Computed values

HISS run on As1 Mn8 P2 Sb5 (#8) finished: DOS within ~0.4 eV of E_F = 0.352 states/eV per atom, degree of spin polarisation around E_F = -7.11 %, largest atomic spin magnetic moment = 3.823 Bohr magnetons
DD-r2SCANH run on C7H5IO2 (P21) finished: calculated direct band gap = 4.147 eV
HSEsol+SOC run on Ca1 O6 Pb2 Ti1 (#216) finished: energy at which optical absorption first reaches 10 per micrometre = 4.604 eV, reflectance R at λ = 589 nm = 16.15 %, n at 589 nm = 2.344, extinction coefficient k at 589 nm = 0.000, n at 193 nm = 2.484, extinction coefficient k at 193 nm = 1.640
r2SCAN meta-GGA run on Cd2 Hg1 Mg2 S4 Se1 (#44) finished: V/N = 20 Å3/atom
r2SCAN meta-GGA run on Co2 Rh3 Ru3 (#25) finished: maximum first-shell Co–neighbour separation r_max = 2.698 Å
GGA-PBEsol run on MnAu8Cu2 (C2/m) finished: DOS within ~0.4 eV of E_F = 0.320 states/eV per atom, degree of spin polarisation around E_F = -7.67 %, largest atomic spin magnetic moment = 4.021 Bohr magnetons
HSE06 hybrid DFT run on As4 Ga3 In3 P2 (#156), +2.4% biaxial strain in the (11-20) plane, other dimensions held finished: calculated energy band gap = 0.4 eV
PET-OMat-S (machine-learned potential) run on Ge1 Ta7 (#139) (remark: without LO-TO splitting) finished: maximum zone-center phonon frequency (no LO-TO splitting) = 174 1/cm
HSE06 hybrid DFT run on Be1 Cd4 Se5 (#82) finished: formation energy from the elements = -0.8 eV/atom
MS1 run on AuSbO2 (R-3m), -3% biaxial strain in the (0001) plane finished: E(ε) − E(0) = 9.853 meV/atom, average in-plane normal stress (+ tensile, − compressive) = -2.850 GPa
GGA-PBEsol run on CaAg6Sn2 (P4/mmm) finished: calculated energy band gap = 0.0 eV
GGA-PBEsol run on Ge2 Ni1 Pt1 Zr2 (#160) finished: elastic tensor component C13 = 101.1 GPa, elastic tensor component C33 = 263.9 GPa, elastic tensor component C44 = 71.06 GPa, Poisson's ratio ν_H in the Hill approximation = 0.298, isotropic aggregate V_P = 5.273 km/s, polycrystalline shear wave velocity = 2.830 km/s
r2SCAN meta-GGA run on Cu6 Ni2 Ta1 (#12) finished: avg. NN distance at the Cu site (12 neighbors) = 2.565 Å
GGA-PBEsol run on Mn3Fe3PdNi (Cmcm) finished: calculated energy band gap = 0.0 eV
r2SCAN meta-GGA run on Cd2Zn3Te5 (I-4m2) finished: harmonic average of the effective mass of holes over crystal directions = 0.226 m0
DFT-LDA run on BaAgCl6 (R-3m) finished: V/N = 24 Å3/atom
optPBE-vdW run on NiCu6Zn (P4/mmm), +0.75% biaxial strain in the (001) plane finished: DOS within ~0.2 eV of E_F = 0.366 states/eV per atom, E(ε) − E(0) = 0.312 meV/atom, average in-plane normal stress (+ tensile, − compressive) = 0.745 GPa
GGA-PBEsol run on 21R-carborundum, at 8 GPa finished: V/N = 10 Å3/atom; vs experiment: SiC (P3m1) at ambient pressure: volume 10.34 Å³/atom (diffraction)
GLLB-SC run on Cd5 Mg1 S1 Te5 (#25) finished: CBM effective mass = 0.12 m0
GGA-PBEsol run on Ca2 F2 O1 (#164) finished: calculated energy band gap = 5.1 eV
PET-OMAD-S (machine-learned potential) run on N1 Y5 (#166), -2.25% uniaxial strain along [1-100] finished: V/N = 25 Å3/atom
DD-r2SCANH run on Ag1 O2 Rb5 Te1 (#123) finished: calculated direct band gap = 3.539 eV
MN12-SX run on C₂H₂Cl₄ (#14), at 1.5 GPa finished: calculated energy band gap = 6.6 eV
HSE06 hybrid DFT run on Ca5P8 (C2/m) finished: calculated energy band gap = 1.9 eV